Computed values

| crystal | space group | case | theory | result | measured |
|---|---|---|---|---|---|
| Ga | Cmce | (010) surface, 11.7 Å film | r²SCAN | work function φ 4.57 eV | Ga (Cmce): work function = 4.2 eV |
| O8 Ru3 W1 | #47 | neutral missing Ru atom (site 1 of 3), 24-atom simulation cell | optB86b-vdW | electronic density of states near the Fermi level (within about 0.4 eV) 0.559 states/eV per atom | - |